Calculated properties

When NdCuAl₃(100) (space group I4mm) (4.2 Å film) is calculated with MACE-MPA-0 (machine-learned potential), the surface energy σ is 1.18 J/m^2. We ran r²SCAN+rVV10 on a neutral As antisite on the In site (site 3 of 6) in In₆AlAs₆Sb (space group R3m) (42-atom cell) and found that its total spin moment ms of the cell is 0.000 Bohr magnetons and its max. atomic spin moment ms is 0.000 Bohr magnetons. When Ta₉As₂Te₁₆ (space group P1) (far pair) is calculated with rMS-RPBEl, the DOS within ~0.4 eV of EF is 0.418 states/eV per atom. We ran DFT (r2SCAN) on Ga-site Hg in Ti₆Ga₂N (space group P4/mmm) (1 in 8) and found that its unit-cell parameter a is 4.090 Å, its unit cell dimension c is 8.010 Å, its doped-site bond distance d_avg, averaged over the 12 nearest neighbours is 2.943 Å and its lattice volume change on a per-atom basis is 0.695 %. When Sb-site Se in Sr₂SbBr (space group R3̄m) (1 in 7) is calculated with DFT (r2SCAN), the unit-cell parameter a is 4.755 Å, the unit cell dimension c is 22.15 Å, the doped-site bond distance d_avg, averaged over the 6 nearest neighbours is 3.173 Å and the lattice volume change on a per-atom basis is -2.559 %. When the (10-10) surface of GdCuIn (space group P-62m) (12.8 Å film) is calculated with DFT (PBEsol), the net magnetization is 2.43 μB/atom. We ran DFT (PBEsol) on As-site Si (site 2 of 3) in Ca₂Pt₃CuAs₄ (space group C222) (1 in 12) and found that its substitutional energy is -0.53 eV. We ran BEEF-vdW on Hf₂CuSi₄(001) (space group Cmcm) (7.3 Å film) and found that its DOS within ~0.2 eV of EF is 0.458 states/eV per atom. When Si-site Sb in W₂Mo₄C₅Si (space group P3m1) (1 in 4) is calculated with DFT (PBEsol), the substitutional energy is 2.49 eV. When NbSe₂IBr (space group P1̄) is calculated with r²SCAN+D3(BJ), the calculated VBM–CBM gap is 1.16 eV. We ran MGGAC on Cs-site K in Cs₂TcF₆ (space group P3̄m1) (25% K) and found that its DOS within ~0.4 eV of EF is 0.932 states/eV per atom. We ran hybrid DFT (HSE06) on TiVO₄(001) (space group P2₁/m) (17.9 Å film) and found that its net magnetization is 0.17 μB/atom. When the (11-20) surface of Li3YAs2 (space group P-3m1) (12.6 Å film) is calculated with vdW-DF3-opt2 (remark: doubtful: it includes the strain energy of another functional's geometry), the surface energy σ is 1.03 J/m^2. We ran HISS on InAuAs₂(010) (space group C2/m) (7.4 Å film) and found that its DOS within ~0.2 eV of EF is 0.310 states/eV per atom. When CdZn₃Te₄(112̄0) (space group R3m) (8.7 Å film) is calculated with HISS, the calculated VBM–CBM gap is 2.84 eV. We ran MACE-MPA-0 (machine-learned potential) on a neutral Fe antisite on the Nb site in Nb₂FeB₂ (space group P4/mbm) (30-atom cell, from the pure elements) and found that its energy of formation is 1.68 eV. When Na₂LiCoH₆ (space group Fm3̄m) is calculated with SOGGA (remark: doubtful: it includes the strain energy of another functional's geometry), the enthalpy of formation is -0.29 eV atom⁻¹. We ran DFT (r2SCAN) on a neutral Ge vacancy (site 5 of 8) in Ge4Si (space group Cm) (50-atom cell) and found that its calculated energy gap between occupied and unoccupied states is 0.000 eV. We ran hybrid DFT (HSE06) on a neutral In antisite on the As site (next to 1 Ga and 3 In) in In₃Ga₄P₄As₃ (space group R3m) (42-atom cell) (remark: doubtful: the moment doesn't fit the electron count, so bands are partly filled on this k-mesh) and found that its calculated energy gap between occupied and unoccupied states is 0.000 eV, its total spin moment ms of the cell is 1 Bohr magnetons and its max. atomic spin moment ms is 0.161 Bohr magnetons. When PbBiO₂Cl(110) (space group Cmcm) (20.4 Å film) is calculated with LAK, the calculated Eg (direct) is 2.835 eV. In experiments on PbBiO2Cl (Cmcm), the optical gap is 2.45 eV (at an unstated temperature, by diffuse reflectance, on a powder). We ran DFT (PBEsol) on Sb-site Sn in Zn₂Si₂As₃Sb (space group C2) (1 in 4) and found that its substitutional energy is 0.74 eV. When KSrCaBiO5 (space group Imm2) is calculated with r²SCAN+D4, the volume is 16.1 A^3/atom. When CuGa₂S₃Br (space group P1) is calculated with DFT (PBEsol) (remark: doubtful: it relaxed to a cell whose proportions differ from the given one's by over 8%), the volume is 21.4 A^3/atom. We ran PBEsol+SOC on a (10-10) film of La₂Ir (about 11 Å thick, with Lu for the outermost La) and found that its calculated VBM–CBM gap is 0.00 eV. We ran DFT (r2SCAN) on Zn-site Al (site 4 of 5) in CdZn₅Te₆ (space group P3m1) (1 in 15) and found that its unit-cell parameter a is 4.411 Å, its unit cell dimension c is 21.36 Å, its doped-site bond distance d_avg, averaged over the 4 nearest neighbours is 2.683 Å and its lattice volume change on a per-atom basis is 1.251 %. We ran HISS on HfZrVTe₂Se₄ (space group P1) and found that its calculated VBM–CBM gap is 0.00 eV. When the (11-20) surface of WCuAl (space group P3112) (8.8 Å film) is calculated with HISS (remark: doubtful: it includes the strain energy of another functional's geometry), the surface energy σ is 2.27 J/m^2. When WRh₂Cu (space group I4/mmm) is calculated with DFT (PBEsol) (remark: without LO-TO splitting), the ω_max(Γ) is 236 1/cm. We ran HISS+SOC on Ag₂CdSiS₃Se(010) (space group Cm) (3.9 Å film) (remark: doubtful: it includes the strain energy of another functional's geometry) and found that its surface energy σ is 0.41 J/m^2. We ran DFT (LDA) on a neutral S antisite on the Te site (next to 2 Ge and 1 Sn) in Sn₂Ge₂STe₃ (space group Pm) (32-atom cell) and found that its calculated maximum gap around the Fermi energy is 0.424 eV and its calculated energy gap between occupied and unoccupied states is 0.424 eV. We ran DFT (r2SCAN) on ZnSe(010) (space group Pmmn) (6.1 Å film) and found that its EA is 3.60 eV. In experiments on ZnSe (F-43m), the electron affinity is 4.09 eV (300 K). When a neutral Al vacancy (site 1 of 5) in Ga2Al5P4As3 (space group R3m) (42-atom cell) is calculated with PBEsol+D3(BJ) (remark: doubtful: the moment doesn't fit the electron count, so bands are partly filled on this k-mesh), the total spin moment ms of the cell is 1.271 Bohr magnetons and the max. atomic spin moment ms is 0.147 Bohr magnetons.